Computed values

Formula  Symmetry  Functional  Remark  Result  experiment
NdCuOTe  P4/nmm  HSE06 hybrid DFT  4f levels left out  computed E<sub>g</sub>^dir 2.60 eV  -
triclinic Ag<sub>2</sub>CdSiSe<sub>3</sub>S  P1  HSE06 hybrid DFT  -  computed E<sub>g</sub>^dir 2.04 eV; bandgap calculated with spin–orbit coupling (SOC) 1.87 eV  -
wurtzite-stannite Cu₂ZnGeS₄  Pmn2₁  HSE06 hybrid DFT  -  computed E<sub>g</sub>^dir 1.78 eV; bandgap calculated with spin–orbit coupling (SOC) 1.77 eV  smallest direct gap = 2.38 eV (300 K, electrolyte electroreflectance), band gap = 2.0 eV (orthorhombic)
Zn2GaO2N  Cmc21  r²SCANh  -  computed E<sub>g</sub>^dir 2.40 eV; ρ<sub>calc</sub> 5.87 g/cm3; signed distance to the hull of all other phases (positive above) 19 meV atom⁻¹  -
Sr2In2SeS4  P-3m1  HSE06+D3  -  computed E<sub>g</sub>^dir 0.96 eV; bandgap calculated with spin–orbit coupling (SOC) 0.84 eV; ρ<sub>calc</sub> 4.24 g/cm3; signed distance to the hull of all other phases (positive above) 114 meV atom⁻¹  -
monoclinic BaCa<sub>5</sub>O<sub>6</sub>  C2/m  HSE06 hybrid DFT  -  computed E<sub>g</sub>^dir 4.84 eV  -
orthorhombic Dy<sub>3</sub>GaO<sub>6</sub>  Cmc2<sub>1</sub>  r²SCAN0  4f levels left out  computed E<sub>g</sub>^dir 6.69 eV  -
stannite-type Cu<sub>2</sub>HgGeTe<sub>4</sub>  -  HSE06 hybrid DFT  -  computed E<sub>g</sub>^dir 0.42 eV  -
tetragonal Al<sub>2</sub>SiSe  I-42d  r²SCANh  -  computed E<sub>g</sub>^dir 2.10 eV; bandgap calculated with spin–orbit coupling (SOC) 1.88 eV; ρ<sub>calc</sub> 2.87 g/cm3; signed distance to the hull of all other phases (positive above) 68 meV atom⁻¹  -
rhombohedral BaSn<sub>2</sub>P<sub>2</sub>  R-3m  HSE06 hybrid DFT  -  computed E<sub>g</sub>^dir 0.22 eV; bandgap calculated with spin–orbit coupling (SOC) 0.18 eV  -
gamma-CuBr  -  HSE06 hybrid DFT  -  computed E<sub>g</sub>^dir 2.20 eV; bandgap calculated with spin–orbit coupling (SOC) 2.14 eV  band gap = 3.08 eV, band gap = 3.07 eV (1.6 K)
monoclinic Cs<sub>2</sub>GeTe<sub>3</sub>  C2/m  HSE06 hybrid DFT  -  computed E<sub>g</sub>^dir 1.53 eV  -
BaGa4O7  C2/c  HSE06 hybrid DFT  -  computed E<sub>g</sub>^dir 4.25 eV; bandgap calculated with spin–orbit coupling (SOC) 4.25 eV; ρ<sub>calc</sub> 4.85 g/cm3; signed distance to the hull of all other phases (positive above) -8 meV atom⁻¹  -
beta-Si<sub>3</sub>N<sub>4</sub>  -  HSE06 hybrid DFT  -  computed E<sub>g</sub>^dir 6.01 eV  Si3N4 (cubic spinel, Fd-3m): band gap = 4.8 eV (powder, soft X-ray absorption and emission spectroscopy)
monoclinic Ca<sub>5</sub>As<sub>4</sub>P<sub>4</sub>  C2/m  HSE06 hybrid DFT  -  computed E<sub>g</sub>^dir 1.70 eV  -
monoclinic ZnSb<sub>2</sub>F<sub>8</sub>  C2/m  HSE06 hybrid DFT  -  computed E<sub>g</sub>^dir 5.87 eV; bandgap calculated with spin–orbit coupling (SOC) 5.65 eV  -